AlOsMn in P4/nmm by optB88-vdW => computed band-gap energy 0.00 eV
scheelite-type lanthanum arsenate by DFT-LDA => computed band-gap energy 4.23 eV
SnInAuAg3 in P3m1 by GGA-PBEsol => computed band-gap energy 0.00 eV
B19 VPt in Pmma, +1.6% uniaxial strain along [010] by HSE => computed band-gap energy 0.00 eV
zircon-type scandium vanadate in I4_1/amd, at 6 GPa by PBE0+SOC => computed band-gap energy 4.97 eV; vs experiment: ScVO4 (I41/amd) at ambient pressure: optical gap 3.49 eV (77 K, lowest band of the luminescence excitation spectrum)
Ag5Mg in R32 by r2SCAN+D3(BJ) => computed band-gap energy 0.00 eV
rubidium hexafluorobromate(V) (RbBrF6) in R-3m by HSE => computed band-gap energy 5.36 eV
OsNaCsO4 in I-4, -0.5% biaxial strain in the (100) plane by DSH => computed band-gap energy 5.10 eV
digallium pentatelluride (Ga2Te5) in I4/m by HSE => computed band-gap energy 1.63 eV; vs experiment: Ga2Te5 (I4/m): smallest direct gap 1.36 eV (film, optical absorption corrected for scattering)
RhNaCl6 in R-3 by DFT-LDA => computed band-gap energy 0.00 eV
HfTlS2Cl in P2_1/m, -3% uniaxial strain along [010] by HSE => computed band-gap energy 2.14 eV
Au2CdPbS2Se2 in Fmm2 by vdW-DF3-opt1 => computed band-gap energy 0.00 eV
Ru7Ir in Fm-3m by MS0 => computed band-gap energy 0.00 eV
AlRu2Si2 in P-3m1 by PBEsol+DMFT => computed band-gap energy 0.00 eV
Zn2HgCdSe4 in P3m1, at 4 GPa by mTASK => computed band-gap energy 1.53 eV
RbCa2O6At in R-3, on the lattice of RbSr2O6At by HISS+SOC => computed band-gap energy 3.83 eV
Al2ZnLaSi in Fmm2 by r2SCAN+SOC => computed band-gap energy 0.00 eV
cubic HfO2 in Fm-3m by DFT-LDA => computed band-gap energy 3.72 eV; vs experiment: HfO2 (phase not stated): band gap 6.0 eV (gate dielectric)
Zn3CaSe4 in Pm by evGW@r2SCAN => computed band-gap energy 3.02 eV
MoHfN2 in Pmmn by AM05 => computed band-gap energy 0.00 eV
Cd3ZnTe4 in P3m1 by DFT-LDA => computed band-gap energy 0.69 eV
NaLi2BiBr6 in R-3, +1.5% biaxial strain in the (0001) plane by HISS+SOC => computed band-gap energy 3.51 eV
W3Cr in Fm-3m by PBEsol+DMFT => computed band-gap energy 0.00 eV
SnBa4SiSe8 in Pm by HISS => computed band-gap energy 2.89 eV
Nb2Ta in C2/m by r2SCAN+SOC => computed band-gap energy 0.00 eV
dicalcium germanide (Ca2Ge) in Fm-3m by WC => computed band-gap energy 0.54 eV
Ga2AlSb3 in P3m1 by DSH => computed band-gap energy 0.91 eV
Ga3Y6Mg2Si in I4mm, -2.4% biaxial strain in the (001) plane, other dimensions held by HISS => computed band-gap energy 0.00 eV
anatase (titania), +1.6% uniaxial strain along [001] by LMBJ => computed band-gap energy 3.38 eV; vs experiment: unstrained TiO2 (anatase, I41/amd): band gap 3.15 eV
Sn3SrSe4 in Pm-3m by PBE0 (remark: doubtful: the run may have ended in a false, metastable or unconverged electronic or spin state) => computed band-gap energy 0.61 eV
Zn2HgCd3Te6 in Cm, +3% biaxial strain in the (100) plane, other dimensions held by r²SCAN => computed band-gap energy 0.73 eV
ZrTlLiF6 in P312 by PBEsol0 => computed band-gap energy 7.53 eV